PET-MAD-S 1.6 (machine-learned potential) predicts that Sr3Hg2Sn2 (No. 71) (remark: doubtful: it relaxed to a cell whose proportions differ from the given one's by over 8%) has a volume of 33 Å³/atom. r2SCAN+SOC predicts that the (10-10) surface of BaLaTe2 (R-3m) (8.0 Å film) has a density of states within about 0.2 eV of the Fermi level of 0.879 states/eV per atom. HSE gives Ti2CuAl3 (No. 194) (remark: doubtful) a volume of 15 Å³/atom. HSE predicts that a neutral K vacancy (9-fold site) in K7NbAs4 (Pmn21) (24-atom cell) has a calculated widest gap near the Fermi level of 1.280 eV, a calculated gap between filled and empty levels of 0.250 eV, a net spin moment of the cell of 1 μB and a largest spin moment on one atom of 0.199 μB. Experiment gives undoped K7NbAs4 (Pmn21) a band gap of 1.8 eV.